DFT results

tetragonal Cu1 Y1 Zn5 (P4/mmm) was studied in DFT-PBEsol, where its D(E) averaged from about 0.2 eV below to about 0.2 eV above EF equals 0.502 states/eV per atom.
Within DFT-r2SCAN, tetragonal Ag3 Ca2 La1 (P4/mmm) is found to have a D(E) averaged from about 0.2 eV below to about 0.2 eV above EF of 0.791 states/eV per atom, a free-carrier plasma energy averaged over all directions of 4.604 eV, an in-plane Drude plasma frequency of 4.829 eV, a Drude ħω_p (c-axis component) of 4.120 eV, a (ρλ)_avg over directions of 12.88 10⁻¹⁶ Ω m² and a product of resistivity and electron mean free path in the ab plane of 11.95 10⁻¹⁶ Ω m².
Within DFT-r2SCAN, tetragonal B1 Mg3 N3 (P4/mmm) ((001) in-plane biaxial strain of +1%) is found to have an average volume per atom of 10.8 A^3/atom. Experiment gives unstrained B1 Mg3 N3 (P63/mmc) a volume of 12.46 Å³/atom (diffraction).
Within DFT-PBEsol, orthorhombic C3 Ge1 Si4 (Pmm2) (at 3 GPa) is found to have a D(E) averaged from about 0.2 eV below to about 0.2 eV above EF of 0.100 states/eV per atom.
Within DFT (LDA), MnP-type NiSi (Pnma) ((100) in-plane biaxial strain of +1%) is found to have an average volume per atom of 11.7 A^3/atom. When unstrained NiSi (Pnma) is measured, the volume is 12.15 Å³/atom (diffraction).
Within rVV10, trigonal S1 Se3 Ti1 Zr1 (P3m1) (in the TiPtSSe3 lattice) (remark: without LO-TO splitting) is found to have a highest Γ-point phonon frequency of 324 cm⁻¹.
V4In3 (P6/mmm) was studied in DFT-PBEsol (remark: not the ground state; doubtful), where its lowest q = 0 optical phonon frequency ν_opt (minus sign if imaginary) equals 15.87 cm⁻¹.
spinel CdGa2O4 (Fd-3m) was studied in DFT-HSE06, where its computed band gap equals 3.41 eV. Measurements on CdGa2O4 (Fd-3m) find a band gap of 3.5 eV (powder, diffuse reflectance).
In4AlGaP4Sb2 (P1) (on the lattice of In4AlGaAs4Sb2) was studied in MACE-MPA-0 (machine-learned potential) (remark: without LO-TO splitting), where its highest Γ-point phonon frequency equals 352 cm⁻¹.
AuIrO2 (P63/mmc) was studied in HISS, where its computed smallest valence-to-conduction band gap at the same k-point equals 3.482 eV, its arithmetic mean of the Voigt and Reuss shear moduli equals 62.68 GPa, its VRH Young's modulus equals 171.4 GPa, its c11 equals 308.9 GPa, its c12 equals 133.8 GPa and its c13 equals 164.5 GPa.
Within N12, half-Heusler HfCoBi (F-43m) is found to have an average volume per atom of 18.9 A^3/atom.
tetragonal As3 Ge1 Hf2 (P-4m2) was studied in DFT-PBEsol, where its formation enthalpy equals -0.78 eV per atom.
Li2Ta2SeS3 (P3m1) (+0.75% uniaxial strain along [1-100]) was studied in DFT-r2SCAN, where its a equals 3.401 Å, its unit cell dimension c equals 13.09 Å, its D_calc equals 7.011 g cm⁻³, its average nearest-neighbour interatomic distance equals 2.521 Å, its d_min(Se–first shell) equals 2.592 Å and its longest Se bond length in the first coordination shell equals 2.664 Å.
tetragonal Ag1 Ga1 Mg2 Te4 (I-42m) was studied in HSEsol+SOC, where its computed smallest valence-to-conduction band gap at the same k-point equals 1.790 eV.
Within SevenNet-0 (machine-learned potential), tetragonal ordered Ba0.5Sr1.5Zn (P4mm) is found to have a c44 of 5.86 GPa, a ν (Hill average) of 0.293, a polycrystalline longitudinal elastic wave velocity vl of 2.668 km/s, a speed of sound (shear waves, polycrystal) of 1.443 km/s and a θD^el of 140.2 K.
inverse Heusler Mn2RuSn (F-43m) was studied in SevenNet-l3i5 (machine-learned potential) (remark: without LO-TO splitting), where its highest Γ-point phonon frequency equals 210 cm⁻¹.